DFT results

BaPd2PAs (space group P4mm) was studied in SevenNet-l3i5 (machine-learned potential) (remark: without LO-TO splitting), where its highest Γ-point phonon frequency equals 244 cm⁻¹.
C2Co6TiZn (space group P4/mmm) was studied in MACE-MPA-0 (machine-learned potential) (remark: without LO-TO splitting), where its highest Γ-point phonon frequency equals 663 cm⁻¹.
Within WC, ZrSi (space group Cmmm) (remark: without LO-TO splitting) is found to have a highest Γ-point phonon frequency of 330 cm⁻¹.
TiGeO4 (space group Cmmm) was studied in rigid-ion Morse (force field) (remark: without LO-TO splitting), where its highest Γ-point phonon frequency equals 929 cm⁻¹.
Within DFT (LDA), L12 AlPt3 (remark: without LO-TO splitting) is found to have a highest Γ-point phonon frequency of 225 cm⁻¹.
Within MACE-MPA-0 (machine-learned potential), Ba2Ca2MgO8Pd3 (space group P4/mmm) (remark: without LO-TO splitting) is found to have a highest Γ-point phonon frequency of 761 cm⁻¹.
C2Co3Mg2Ni3 (space group P4mm) was studied in PET-OMat-S (machine-learned potential) (remark: without LO-TO splitting), where its highest Γ-point phonon frequency equals 698 cm⁻¹.
A 2D form of BCGaO was studied in SevenNet-l3i5 (machine-learned potential) (remark: without LO-TO splitting), where its highest Γ-point phonon frequency equals 1005 cm⁻¹.
K4ZnP2 (space group R-3m) (+0.5% biaxial strain in the (0001) plane) was studied in DFT-PBEsol (remark: without LO-TO splitting), where its highest Γ-point phonon frequency equals 414 cm⁻¹. In experiments on unstrained K4ZnP2 (R-3m), the highest zone-centre phonon is 415 cm⁻¹ (powder, far-infrared absorption).
Within PET-MAD-S 1.6 (machine-learned potential), a 2D form of tantalum disulfide (TaS2) (+1.5% biaxial strain in its plane) (remark: without LO-TO splitting) is found to have a highest Γ-point phonon frequency of 371 cm⁻¹.
1T-titanium diselenide (space group P-3m1) (-0.8% biaxial strain in the (0001) plane) was studied in PBE+D3(BJ) (remark: without LO-TO splitting), where its highest Γ-point phonon frequency equals 318 cm⁻¹.
MoN2Ti (space group P-6m2) (at 3 GPa) was studied in DFT-PBE (remark: without LO-TO splitting), where its highest Γ-point phonon frequency equals 588 cm⁻¹.